DFT results

CsCl-type ScCu by PET-OMAD-S (machine-learned potential) → aggregate compressional wave velocity V_P 5.152 km s⁻¹, transverse acoustic velocity v_T in polycrystalline form 2.734 km s⁻¹, θ_D^el 357.1 K
Ca1 Ga2 P2(11-20) surface in No. 194, 7.7-Å-thick slab by HSEsol → theoretical E_gap 0.6 eV
aluminium nitride (AlN), sheet by PBEsol → lattice constant a 3.114 Å, vertical height h between the lowest and highest atoms 0.000 Å
Li1 Pt1(11-20) surface in No. 187, 8.3-Å-thick slab by RPBE → DOS near E_F (about ±0.2 eV) 0.532 states/eV per atom
Ge2Sb2Te5 in Cm, (010) surface, 12.0 Å film by PBEsol → theoretical lowest direct band-gap energy E_dir 0.320 eV; vs expt.: bulk Ge2Sb2Te5 (hexagonal, P-3m1): optical gap 0.5 eV
Co2 Fe1 La4 Mn1 Si4 in No. 121 by WC → theoretical E_gap 0.0 eV
Ni2PAs in P-6m2 by PBEsol → lattice constant a 3.497 Å, unit-cell parameter c 4.913 Å, mass density 7.127 g cm⁻³, mean nearest-neighbour distance 2.352 Å, minimum distance between any two atoms 2.341 Å
aluminium antimonide (AlSb), (11-20) film, film thickness ~11 Å by LDA → E_vac − E_CBM 4.1 eV
Ag1 Au5(110) surface in No. 12, 8.2-Å-thick slab by PBEsol → workfunction 4.9 eV
Ge1 Mo1 Si5 W2(010) surface in No. 8, 6.8-Å-thick slab by r²SCAN (remark: doubtful: it includes the strain energy of another functional's geometry) → surface energy γ 2.3 J/m2
Si2GeN4 in P21/m, (010) surface, 7.4 Å film by HSE06 → theoretical lowest direct band-gap energy E_dir 2.297 eV
boron nitride (BN) in No. 187 by LDA → theoretical E_gap 4.2 eV; vs expt.: optical gap 6.04 eV (deep-UV cryogenic micro-photoluminescence of the exciton)
D03 Fe3Co in Fm-3m, (110) surface, 4.0 Å film by PBE (remark: doubtful) → spin polarisation near the Fermi level -52.31 %
ordered Hf0.5Zr0.5O2 in No. 11 by PBEsol → lattice constant a 6.286 Å, unit-cell parameter b 3.576 Å, unit-cell parameter c 6.288 Å
Au1 In1 Se2 in No. 160 by PBEsol → DOS near E_F (about ±0.2 eV) 0.207 states/eV per atom, average band velocity magnitude at E_F 3.416 10⁵ m/s
Mg2 Pt1 Si1(10-10) surface in No. 194, 11.0-Å-thick slab by LDA → mean nearest-neighbour distance 2.541 Å, geometric slab thickness excluding atomic radii 9.785 Å, minimum distance between any two atoms 2.294 Å